{"compound": "Fe2(PO4)Cl", "space_group": "#15", "method": "r2SCAN+U shifted to the HSE06 gap", "b-axis refractive index at 589 nm": 1.79, "refractive index (589 nm, 9° from c)": 1.80, "refractive index nearly perpendicular to (100) at a wavelength of 589 nm": 1.85}
{"compound": "FrLuTe4", "space_group": "P4/nbm", "method": "r2SCAN+rVV10", "avg. Bader vol. (Fr) [Å^3]": 45.5, "avg. Bader vol. (Lu) [Å^3]": 15.8, "avg. Bader vol. (Te) [Å^3]": 38.9}
{"compound": "C5H5AgN2O2", "space_group": "P21/c", "method": "hybrid DFT (HSE06)", "calculated E_gap [eV]": 5.1}
{"compound": "Rb3Pa2UN6", "space_group": "#12", "method": "DFT (r2SCAN)", "atomic volume [Å3/atom]": 19}
{"compound": "SrIn4", "space_group": "#139", "method": "DFT (r2SCAN)", "400–700 nm absorption cross section per volume of a sphere in water in the small-particle limit [μm²/μm³]": 10, "700–1350 nm absorption cross section per volume of a sphere in water in the small-particle limit [μm²/μm³]": 4.8}
{"compound": "Sc4ZnGeC2", "space_group": "#187", "method": "DFT (r2SCAN)", "incompressibility K [GPa]": 92.9}
{"compound": "Ca2PbSnTe4", "space_group": "I4/mmm", "method": "r2SCAN+rVV10 shifted to the HSE06 gap", "calculated onset–gap separation (E_onset − E_gap) [eV]": 0.14, "direct-transition absorption onset at α = 10 × 10⁴ cm⁻¹ [eV]": 1.41, "linear absorption coefficient (direct transitions, 589 nm) [per μm]": 71, "maximum theoretical PV efficiency for a 0.5-micrometer-thick absorber (direct absorption only) [%]": 22.0}
{"compound": "Cu3Mn2F12·12H2O", "space_group": "P-1", "method": "r2SCAN+U", "atomic volume [Å3/atom]": 9, "experimental value": "volume 8.80 Å³/atom (diffraction)"}
{"compound": "RhAuZn2", "space_group": "#123", "method": "DFT (r2SCAN)", "unscreened Drude plasma frequency ħω_p [eV]": 5.77, "minimum principal-axis bare plasma energy ħω_p,min [eV]": 4.88, "lowest bulk plasmon energy [eV]": 12.53, "plasmonic quality factor −ε1/ε2 at 633 nm": 0.68, "solar absorptivity of the opaque material [%]": 35, "daylight transmittance of a 10 nm film [%]": 31}
{"compound": "CoSF", "space_group": "#10", "method": "DFT (r2SCAN)", "elastic constant C46 [GPa]": -0.1}
{"compound": "Ti3Ru2Rh", "space_group": "#123", "method": "DFT (r2SCAN)", "Drude plasma frequency [eV]": 4.07, "square root of the mean-square Fermi velocity [×10⁵ m/s]": 4.17, "λ × ρ0 [×10⁻¹⁶ Ω m²]": 13.0, "minimum plasma frequency [eV]": 3.38, "largest intraband plasma frequency [eV]": 4.38, "ρλ along the most favorable axis [×10⁻¹⁶ Ω m²]": 11.2}
{"compound": "Tl2Mn3Cl8", "space_group": "#12", "method": "r2SCAN+U+rVV10 shifted to the HSE06 gap", "direct-transition absorption onset at α = 1 × 10⁴ cm⁻¹ [eV]": 4.90, "calculated onset–gap separation (E_onset − E_gap) [eV]": 0.14, "direct-transition absorption onset at α = 10 × 10⁴ cm⁻¹ [eV]": 5.19, "linear absorption coefficient (direct transitions, 589 nm) [per μm]": 0.00, "maximum theoretical PV efficiency for a 0.5-micrometer-thick absorber (direct absorption only) [%]": 0.0}
{"compound": "Ca3Pd4Sn2", "space_group": "#12", "method": "DFT (r2SCAN)", "Pd–Sn nearest-neighbor distance [Å]": 2.68, "Ca–Pd nearest-neighbor distance [Å]": 2.98}
{"compound": "Sr2HIO6", "space_group": "#1", "method": "DFT (r2SCAN)", "r2SCAN band gap without spin-orbit coupling [eV]": 3.23}
{"compound": "Gd2Mo2C3", "space_group": "C2/m", "method": "DFT (r2SCAN)", "Gd 5d PDOS at EF (states/eV/Gd atom)": 0.20, "Gd 4f PDOS at EF (states/eV/Gd atom)": 0.022, "Mo 4d PDOS at EF (states/eV/Mo atom)": 0.41, "C 2p PDOS at EF (states/eV/C atom)": 0.087}
{"compound": "Pt3Au5", "space_group": "#65", "method": "DFT (r2SCAN)", "elastic constant C11 [GPa]": 215, "elastic constant C12 [GPa]": 181, "elastic constant C13 [GPa]": 182, "elastic constant C22 [GPa]": 217, "elastic constant C23 [GPa]": 183, "elastic constant C33 [GPa]": 217}
{"compound": "Pd14AuSb", "space_group": "#38", "method": "DFT (r2SCAN)", "(ρλ)_max (worst transport axis) [×10⁻¹⁶ Ω m²]": 19.4, "degree of spin polarization of the current [%]": 8}
{"compound": "SrPbHf2O6", "space_group": "#44", "method": "DFT (r2SCAN)", "electron effective mass m* [m_e]": 0.51}
{"compound": "Zr3Ta4", "space_group": "#139", "method": "DFT (r2SCAN)", "reflectance at a wavelength of 450 nm [%]": 46, "reflectance at a wavelength of 550 nm [%]": 54, "reflectance at a wavelength of 633 nm [%]": 62, "reflectance at a wavelength of 650 nm [%]": 64}
{"compound": "ZrTiCu2Sn4", "space_group": "#99", "method": "DFT (r2SCAN)", "average imaginary part of the interband relative permittivity (800–2500 nm)": 30}
{"compound": "Hf2Zn2In", "space_group": "#65", "method": "DFT (r2SCAN)", "number of 5d electrons per hafnium atom in filled states": 3.4, "occupied Hf 5d band center relative to the Fermi level [eV]": -1.86, "number of 3d electrons per zinc atom in filled states": 9.9, "occupied Zn 3d band center relative to the Fermi level [eV]": -7.37, "number of 5s electrons per indium atom in filled states": 1.1, "occupied In 5s band center relative to the Fermi level [eV]": -6.33}
{"compound": "Mn3Co4Ge6", "space_group": "#35", "method": "DFT (r2SCAN)", "Mn 3d PDOS at EF (states/eV/Mn atom)": 0.38, "Co 3d PDOS at EF (states/eV/Co atom)": 0.40, "Ge 4s PDOS at EF (states/eV/Ge atom)": 0.013, "Ge 4p PDOS at EF (states/eV/Ge atom)": 0.11}
{"compound": "SrIr4Sn6", "space_group": "#121", "method": "DFT (r2SCAN)", "Fermi-level density of states g(EF) in the presence of SOC [per eV per atom]": 0.18}
{"compound": "Cd5GeBr12", "space_group": "#12", "method": "r2SCAN+rVV10", "number of 4d electrons per cadmium atom in filled states": 10, "Cd 4d-band center vs. VBM (occupied states) [eV]": -7.78, "number of 4s electrons per germanium atom in filled states": 2.0, "Ge 4s-band center vs. VBM (occupied states) [eV]": -5.95, "number of 4p electrons per germanium atom in filled states": 1.7, "number of 4p electrons per bromine atom in filled states": 5.5}